First-principles data

Q: What does DFT (LDA) give for PdPtZr₃Hf₃ (No. 146) (1 + 1 superlattice) (remark: doubtful: it includes the strain energy of another functional's geometry)?
A: The formation enthalpy is -0.44 eV per atom.

Q: What does OFR2 give for Al₄Y₆CdMg (No. 123) (2 + 2 superlattice)?
A: The electronic density of states near the Fermi level (within about 0.4 eV) is 0.566 states/eV per atom.

Task: estimate the PET-MAD-S 1.6 (machine-learned potential) result for InAuAgBa₂ (No. 47) (1 + 1 superlattice).
Answer: cell volume per atom 31.3 Å³ per atom

Q: What does OFR2 give for NbRuBa₂O₆ (No. 225)?
A: The electronic density of states near the Fermi level (within about 0.4 eV) is 0.318 states/eV per atom, the spin polarization near the Fermi level is -57.03 % and the maximum site-projected spin moment is 0.752 Bohr magnetons.

Task: estimate the hybrid DFT (HSE06) result for Ga₄Se₄TeS (No. 44) (1 + 1 superlattice).
Answer: calculated energy band gap 2.64 eV

Task: estimate the SevenNet-0 (machine-learned potential) result for ZrTi2NiSi4 (Pm).
Answer: compression modulus 124 GPa

Q: What does PBEsol+D3 give for ZnMg₃Se₂S₂ (No. 35) (1 + 1 superlattice)?
A: The formation enthalpy is -1.19 eV per atom.

Q: What does rev-vdW-DF2 give for TiBrClI₂ (No. 65) (1 + 1 superlattice)?
A: The cell volume per atom is 30.9 Å³ per atom.

Q: What does DFT (LDA) give for Pt₄Fe₂WMo (No. 123) (2 + 2 superlattice)?
A: The electronic density of states near the Fermi level (within about 0.4 eV) is 0.780 states/eV per atom, the spin polarization near the Fermi level is -25.24 %, the maximum site-projected spin moment is 2.816 Bohr magnetons and the local orbital moment on the most magnetic species is 0.066 Bohr magnetons.

Q: What does HISS give for GaAlFe₂Co₄ (No. 59) (2 + 2 superlattice)?
A: The electronic density of states near the Fermi level (within about 0.4 eV) is 0.319 states/eV per atom, the spin polarization near the Fermi level is -29.89 % and the maximum site-projected spin moment is 3.268 Bohr magnetons.

Task: estimate the BEEF-vdW result for PtPdZrSi₂ (No. 119).
Answer: cell volume per atom 16.2 Å³ per atom

Task: estimate the r2SCAN+D3(BJ) result for a sheet of InSb2Te4 (two layers, turned 180°, Te over a deeper Te) (remark: doubtful).
Answer: electronic density of states near the Fermi level (within about 0.2 eV) 0.474 states/eV per atom

Q: What does DFT (r2SCAN) give for ScYN₂ (No. 123) (3 + 3 superlattice)?
A: The density is 5.102 g/cm3, the average nearest-neighbor distance ⟨d_NN⟩ is 2.271 Å, the cell parameter a is 3.349 Å, the cell parameter along the c axis is 14.09 Å, the average distance d_avg from Sc to the 6 nearest atoms is 2.324 Å and the average distance d_avg from Y to the 6 nearest atoms is 2.399 Å.

Task: estimate the DFT (r2SCAN) result for WVO₄ (No. 11) (4 + 4 superlattice).
Answer: density 7.340 g/cm3, average nearest-neighbor distance ⟨d_NN⟩ 1.908 Å, cell parameter a 4.886 Å, cell parameter along the b axis 2.905 Å, cell parameter along the c axis 19.05 Å and β angle of the conventional unit cell 91.23 degrees

Q: What does BLYP give for PdNiCo₄Zr₄ (No. 47) (1 + 1 superlattice)?
A: The calculated energy band gap is 0.00 eV.

Task: estimate the DFT (PBEsol) result for Cr3Au (Pm-3n).
Answer: formation enthalpy 0.30 eV per atom

Task: estimate the r2SCAN+D3(BJ) result for ordered Hf₀.₅Zr₀.₅Ge (No. 26) (2 + 2 superlattice).
Answer: electronic density of states near the Fermi level (within about 0.4 eV) 0.272 states/eV per atom

Q: What does MS-PBEl give for MgFePd2 (Pmmm) (remark: not the ground state)?
A: The total magnetic moment per atom is 0.88 μ_B/atom.

Q: What does PBEsol+DMFT give for IrRu₃ (No. 194)?
A: The calculated energy band gap is 0.00 eV.

Q: What does HISS give for W₂MnMgO₈ (No. 2) (2 + 2 superlattice) (remark: not the ground state)?
A: The m_e* is 2.07 mₑ.

Q: What does DFT (LDA) give for NaLiTiCrSe4 (P2/m) (1 + 1 superlattice)?
A: The electronic density of states near the Fermi level (within about 0.4 eV) is 0.512 states/eV per atom, the spin polarization near the Fermi level is 46.99 % and the maximum site-projected spin moment is 3.017 Bohr magnetons.

Task: estimate the DFT (PBEsol) result for Al₂IrCo (No. 123) (4 + 4 superlattice).
Answer: total magnetic moment per atom 0.04 μ_B/atom

Q: What does DFT (PBEsol) give for Fe₃Mn (No. 123)?
A: The electronic density of states near the Fermi level (within about 0.4 eV) is 1.078 states/eV per atom, the spin polarization near the Fermi level is 39.68 % and the maximum site-projected spin moment is 2.310 Bohr magnetons.

Q: What does DFT (r2SCAN) give for Ni₃Pd (No. 194)?
A: The electronic density of states near the Fermi level (within about 0.4 eV) is 1.355 states/eV per atom, the spin polarization near the Fermi level is -78.13 % and the maximum site-projected spin moment is 0.784 Bohr magnetons.

Q: What does DFT (PBEsol) give for Fe₂YLaC₄ (No. 1) (2 + 2 superlattice) (remark: doubtful)?
A: The density is 6.429 g/cm3, the average nearest-neighbor distance ⟨d_NN⟩ is 1.842 Å, the cell parameter a is 3.736 Å, the cell parameter along the b axis is 3.742 Å, the cell parameter along the c axis is 14.53 Å and the average distance d_avg from Y to the 14 nearest atoms is 2.803 Å.

Task: estimate the DFT (r2SCAN) result for AlPdTcTi (No. 216).
Answer: calculated energy band gap 0.00 eV

Task: estimate the SG4 result for GaAlNb₂Zr₂ (No. 99) (1 + 1 superlattice).
Answer: cell volume per atom 18.7 Å³ per atom

Task: estimate the DFT (PBEsol) result for Co2FeGa (Fm-3m).
Answer: cell volume per atom 11.2 Å³ per atom
Experimentally, it has a volume of 11.80 Å³/atom (diffraction).

Q: What does DFT (r2SCAN) give for In₄NiCuAg₂ (No. 187) (1 + 1 superlattice)?
A: The density is 8.820 g/cm3, the average nearest-neighbor distance ⟨d_NN⟩ is 2.761 Å, the cell parameter a is 3.165 Å, the cell parameter along the c axis is 17.30 Å, the average distance d_avg from Cu to the 6 nearest atoms is 2.736 Å and the average distance d_avg from Ni to the 6 nearest atoms is 2.640 Å.

Q: What does PET-OMat-S (machine-learned potential) give for TiMnV4Mo2 (Pmmm) (1 + 1 superlattice)?
A: The formation enthalpy is -0.07 eV per atom.

Task: estimate the DFT (LDA) result for cubic TiS2 (Fd-3m) (remark: doubtful: it includes the strain energy of another functional's geometry).
Answer: formation enthalpy -1.41 eV per atom
In experiments on TiS2 (P-3m1), the formation enthalpy is -407 kJ/mol (powder, thermochemical tables of Kubaschewski et al.).

Q: What does DSH give for Al₂S₂Te (No. 109)?
A: The calculated energy band gap is 3.99 eV.